| Formula | Symmetry | Case | Theory | Bulk resistivity at room temperature [μΩ-cm] | expt. |
|---|---|---|---|---|---|
| B2 CoAl | Pm-3m | - | GGA-PBEsol | 4 | resistivity = 14 μΩ cm (295 K) |
| Au5Ag | R32 | - | GGA-PBEsol | 3 | - |
| hexagonal tungsten carbide | - | -1.2% uniaxial strain along [0001] | GGA-PBEsol | 10 | unstrained WC (WC type, P-6m2): resistivity = 19.2 μΩ cm |
| ZrW2 | Fd-3m | -0.5% biaxial strain in the (110) plane | GGA-PBEsol | 11 | - |
| gamma-titanium aluminide | P4/mmm | - | GGA-PBEsol | 20 | TiAl (phase not stated): resistivity = 48.5 μΩ cm (fused sample) |
| fcc aluminum | - | - | r²SCAN | 2 | resistivity = 2.65 μΩ cm (polycrystal, 293 K, handbook value) |
| sodium | Im-3m | +2.25% shear strain between [110] and [001] | GGA-PBEsol | 4 | unstrained Na (Im-3m): resistivity = 4.2 μΩ cm (273 K, printed as conductivity) |
| ZrNbN | P3m1 | - | GGA-PBEsol | 33 | - |
| nickel monoboride | Cmcm | -2.4% biaxial strain in the (100) plane | GGA-PBEsol | 9 | unstrained NiB (Cmcm): resistivity = 50 μΩ cm (295 K) |
| tungsten | Im-3m | +2% biaxial strain in the (111) plane | r²SCAN | 6 | unstrained W (body-centered cubic, Im-3m): resistivity = 5.5 μΩ cm |
| Ti2InC | P63/mmc | - | r²SCAN | 12 | resistivity = 20 μΩ cm (300 K) |
| Mo | Im-3m | - | r²SCAN | 5 | resistivity = 5.3 μΩ cm (bcc, bulk) |